Simulation summary

Calculations on Au1 F6 Fe1 [I4/m] with r²SCAN+U yield a volume per atom of 15.3 Å³ per atom.

With PBE, we obtain for Al4 Rh1 Si2 Sr1 [P4/mmm] (non-spin-polarized) a volume per atom of 18.6 Å³ per atom.

With PBE, we obtain for Cd3 Np1 Pd2 [P6/mmm] a volume per atom of 21.5 Å³ per atom.

With r2SCAN, we obtain for Ba1 Co1 H7 [Imm2] a volume per atom of 10.5 Å³ per atom.

Calculations on Ac3 Eu1 O4 S2 [P3m1] with r2SCAN yield a volume per atom of 21.0 Å³ per atom.

With r2SCAN, we obtain for strontium hexafluoroplumbate [R-3] a volume per atom of 13.5 Å³ per atom. In experiments on SrPbF6 (P42/mmc), the volume is 15.20 Å³/atom (diffraction).

Calculations on Cl4 Mn1 Rb4 Te1 [Cm] with r²SCAN+rVV10 yield a volume per atom of 33.6 Å³ per atom.

With r2SCAN, we obtain for Al1 Co2 Si2 [P-3m1] a volume per atom of 12.0 Å³ per atom.

Calculations on K2CoPdF6 [P21/m] with PBE yield a volume per atom of 15.0 Å³ per atom.

Calculations on As3 Cs1 K2 Zn3 [P-6m2] with HSEsol yield a volume per atom of 27.1 Å³ per atom.

With PBE, we obtain for F3 Hg1 O1 Tl1 [P4/nmm] a volume per atom of 14.6 Å³ per atom.

With r2SCAN, we obtain for Dy1 P1 Rh1 [P-6m2] a volume per atom of 18.4 Å³ per atom.

Calculations on cesium aluminate [Fd-3m] with PBE yield a volume per atom of 17.3 Å³ per atom. As measured, it has a volume of 16.60 Å³/atom (diffraction).

Calculations on B2 GdCd with r2SCAN yield a volume per atom of 26.5 Å³ per atom.

Calculations on Li2NiVO4 [Cm] with r2SCAN yield a volume per atom of 8.5 Å³ per atom.

Calculations on barium fluoride [P6_3/mmc] with r2SCAN yield a volume per atom of 16.8 Å³ per atom. In experiments on BaF2 (Fm-3m), the volume is 19.86 Å³/atom (diffraction).